Calculated properties

crystal	space group	case	method	remark	average volume per atom [Å³ per atom]	expt.
AlNaAsH	No. 186	-2% uniaxial strain along [11-20]	r²SCAN	-	18	-
Nb6Cr	C2/m	+1% uniaxial strain along [100]	BEEF-vdW	-	17	-
Fe$_{2}$LaGe$_{2}$	No. 139	-0.8% uniaxial strain along [100]	HSE	-	17	-
MoW$_{4}$Ta$_{3}$	No. 25	-	OFR2	-	17	-
aluminum (Al)	No. 166	-	r²SCAN	-	23	Al (Fm-3m): volume 16.41 Å³/atom (diffraction)
RhTa$_{3}$	No. 225	-	HSEsol	-	16	-
RbNiAsF6	P3	-	CHGNet 0.3.0 (machine-learned potential)	doubtful	18	-
Mn$_{3}$Nb$_{2}$Ti	No. 123	-	r²SCAN	-	14	-
GaSc$_{6}$YN$_{8}$	No. 65	-	GGA-PBEsol	-	11	-
ZnCd$_{3}$S$_{2}$Te$_{2}$	No. 160	-	PET-OMAD-S (machine-learned potential)	-	28	-
Bi2In2S3O3	P1	-	MACE-MPA-0 (machine-learned potential)	-	21	-
mercury telluride (HgTe)	No. 136	-	DFT-LDA	-	36	HgTe (F-43m): volume 33.70 Å³/atom (diffraction)
VTa$_{2}$WC$_{3}$	No. 160	-	BEEF-vdW	-	12	-
Al$_{7}$As$_{2}$Sb$_{5}$	No. 160	+2% uniaxial strain along [11-20]	HSE	-	28	-
scheelite-type silver perrhenate	-	-	LAK	-	14	volume 14.18 Å³/atom (297 K, diffraction)
Ti3Ru	Fm-3m	-	GGA-PBEsol	-	15	-